DFT results

Compound & Space group & System & Functional & Remark & Result & expt. \\
\hline
half-Heusler GePdZr & F-43m, #216 & - & PBEsol & - & wavenumber of the lowest-lying optical phonon at the Brillouin zone centre (negative if imaginary) 188.1 cm⁻¹; optical birefringence (extraordinary minus ordinary) 0.000 & - \\
SbTiY & P4/nmm, #129 & - & PET-MAD-S 1.6 (machine-learned potential) & - & cell volume per atom 24 Å³ per atom & - \\
SrMgTi2SnO8 & Cm & - & r2SCAN & doubtful & average electron effective mass 2.23 m_e & - \\
OPYZn & R-3m, #166 & shear strain of +4.5% between the [1-100] and [11-20] directions & HSE06 & - & calculated direct band gap 1.933 eV; strain energy 6.473 meV atom⁻¹; shear stress τ 2.791 GPa & - \\
GaInSSe & Pmn2$_{1}$, #31 & - & PBEsol & - & direction-averaged hole mass m$_{h}$ (harmonic mean) 0.453 m_e; polycrystalline shear modulus in the Voigt-Reuss-Hill approximation 22.94 GPa; modulus of elasticity (Hill average) 55.68 GPa; Poisson's ratio (Hill) 0.213; v$_{L}$ (polycrystal) 3.419 km/s; transverse wave speed c$_{T}$ in a polycrystalline solid 2.064 km/s & - \\
RuAlCl6 & R-3m & +2% uniaxial strain along [0001] & HSE06 & not the ground state & largest on-site spin moment 0.875 μ_B & - \\
CoCsSe$_{2}$ & C2/m, #12 & - & PBEsol & - & cell volume per atom 23 Å³ per atom & - \\
CaMg$_{2}$O$_{6}$W & R3, #146 & - & vdW-DF2 & doubtful & average electron effective mass 3.25 m_e & - \\
VPtGe & P21/m & - & PBEsol & - & lattice parameter a 4.007 angstrom; b-axis length 3.374 angstrom; unit-cell parameter c 6.425 angstrom; crystallographic density D$_{x}$ 12.39 g/cc; mean nearest-neighbour distance 2.544 angstrom; lattice angle β of the conventional cell 100.4 deg & - \\
AgBr$_{5}$Pb$_{2}$ & C2/c, #15 & - & PBEsol0+SOC & - & calculated bandgap energy 3.0 eV & - \\
C2HgN2 & I-42d & at 1 GPa & HSE06+D3(BJ) & without LO-TO splitting & highest optical phonon frequency at Γ 2325 cm⁻¹ & C2HgN2 (I-42d) at ambient pressure: highest zone-centre phonon = 2194 cm⁻¹ (infrared spectroscopy) \\
Cd$_{2}$Fe$_{3}$Si & R-3m, #166 & +2.4% biaxial strain parallel to (0001) & SevenNet-0 (machine-learned potential) & - & strain energy 7.474 meV atom⁻¹; mean biaxial stress (tension positive) 3.405 GPa & - \\